Computed values

crystal & space group & system & method & result & measured \\
\hline
In4P3As & Amm2 & - & PET-OMat-S+D3(BJ) (machine-learned potential) & atomic volume 26.3 A^3/atom & - \\
ordered Zr0.75Ti0.25O2 & Amm2 & at 12 GPa & GGA-PBEsol & calculated energy band gap 2.76 eV & - \\
Y2NClI2 & P-4m2 & on the lattice of La2NClI2 & HSE & calculated smallest valence-to-conduction band gap at the same k-point 1.573 eV & - \\
In3ScAl2N6 & P31m & - & PET-MAD-S 1.6 (machine-learned potential) & Hill-averaged shear modulus GH 71.59 GPa; VRH-averaged elastic modulus E 187.3 GPa; elastic stiffness coefficient c11 264.3 GPa; elastic stiffness coefficient c12 123.2 GPa; elastic stiffness coefficient c13 102.9 GPa; elastic stiffness coefficient c33 276.9 GPa & - \\
Ca2InGe & Fmmm & - & SevenNet-l3i5 (machine-learned potential) & ΔHf -0.52 eV atom⁻¹ & - \\
TaWMoC3 & P3m1 & - & GGA-PBEsol & ΔHf -0.15 eV atom⁻¹ & - \\
MgCuSn & F-43m & - & MS2 & atomic volume 19.4 A^3/atom & volume = 20.09 Å³/atom (diffraction) \\
SrH2GeO4 & I-42d & - & HSE06@PBE & calculated energy band gap 6.12 eV & - \\
TiNbAlC & P-6m2 & P-6m2 order with 0% unlike pairs & optB88-vdW & calculated energy band gap 0.00 eV & - \\
B20 cobalt monogermanide & P2_13 & at 15 GPa & HSE03 & calculated energy band gap 0.00 eV & CoGe (P213) at ambient pressure: band gap = 0 eV (metallic, no gap) \\
Ba4HfZr3O12 & Im-3m & - & GGA-PBE & effective mass of electrons 0.47 m_0 & - \\
α-quartz SiO2 & P3221 & +1% biaxial strain in the (0001) plane & GGA-PBEsol & atomic volume 13.1 A^3/atom & unstrained SiO2 (P3221): volume = 13.03 Å³/atom (diffraction) \\